Calculated properties

Formula & Space group & Case & Method & Remark & Result & experiment \\
\hline
trigonal ordered Sn$_2$PbS$_{0.5}$Te$_{2.5}$ & P3m1 & [11$\bar{2}$0] axis strained uniaxially by -1.5% & DFT (r2SCAN) & - & calculated smallest direct gap 0.520 eV & - \\
trigonal Mg$_5$ZnSTe$_5$ & P3m1 & - & PBEsol+U+SOC & - & electron effective mass 0.16 m_e & - \\
tetragonal LaScAl$_2$O$_6$ & P4/mmm & [100], [001] shear strain component = +0.75% & DFT (PBEsol) & - & calculated band gap 1.98 eV & - \\
Ru3Pt5 & Cmmm & - & PET-OMat-S (machine-learned potential) & - & lowest optical phonon at the zone centre (negative if imaginary) 90.73 cm⁻¹ & - \\
tetragonal PbSi$_3$ & P$\bar{4}$m2 & - & MACE-MPA-0 (machine-learned potential) & - & bulk modulus 57 GPa & - \\
monoclinic TaOBr$_2$I & C2/m & - & DFT (LDA) & - & hole mass (harmonic mean over directions) 2.041 m_e & - \\
cubic Laves phase CaNi$_2$ & - & - & optPBE-vdW & - & density of states within about 0.2 eV of the Fermi level 0.899 states/eV per atom; shear modulus (Hill average) 41.30 GPa; Young's modulus (Hill average) 107.6 GPa; elastic constant C11 135.7 GPa; elastic constant C12 68.55 GPa; elastic constant C44 47.43 GPa & - \\
rutile MgF$_2$ & - & (110) biaxial strain, ε = +3% & DFT (LDA) & - & energy relative to the unstrained cell 15.21 meV/atom; mean in-plane stress, positive in tension 7.040 GPa & - \\
tetragonal MoNi$_9$As$_2$ & P4/mmm & in the unit cell of MoNi$_9$Sb$_2$ & DFT (r2SCAN) & - & mean distance to the nearest neighbour 2.565 Å; mean distance from the As site to its 12 nearest neighbours 2.603 Å & - \\
2H-InAs & - & (10$\bar{1}$0) biaxial strain, ε = -0.8% & DFT (r2SCAN) & - & lattice constant c 7.027 Å; density 5.583 g/cm³; mean distance to the nearest neighbour 2.634 Å; shortest distance from As to its first shell of neighbours 2.634 Å; longest distance from As to its first shell of neighbours 2.640 Å; strain normal to the (10-10) plane 0.596 % & InAs (P63mc): a = 4.274, c = 7.025 Å (nanostructure, X-ray diffraction); unstrained InAs (F-43m): density 5.66 g/cm³ (given as specific gravity) \\
Li9Mg2ZnO3 & P-3m1 & - & hybrid DFT (HSE06) & - & density of states within about 0.4 eV of the Fermi level 0.351 states/eV per atom & - \\
trigonal HfCo$_2$NiSi$_5$ & P3m1 & [0001] axis strained uniaxially by +0.8% & DFT (r2SCAN) & - & mean transverse strain -0.255 % & - \\
pyrite-type SiN$_2$ & - & - & HSE12 & - & calculated band gap 7.36 eV & - \\
hexagonal Y$_3$Au$_2$Cu$_3$ & P$\bar{6}$2m & - & DFT (PBEsol) & - & formation energy -0.44 eV/atom & - \\
cubic HfSiO$_4$ & F$\bar{4}$3m & - & evGW0@r2SCAN & - & calculated smallest direct gap 7.436 eV & - \\
orthorhombic WCo$_5$ & Cmmm & - & HISS & doubtful: the cell isn't fully relaxed & magnetic moment 1.54 μB/atom & - \\